First-principles data

FeO [No. 225], (001) biaxial strain, ε = -0.5%
functional: DFT (PBEsol)
volume: 9.5 Å³ per atom
observed: unstrained FeO (Fm-3m): volume = 10.12 Å³/atom (298 K, diffraction)

TaVO5 [Pmm2]
functional: r2SCAN meta-GGA
calculated electronic band gap: 1.25 eV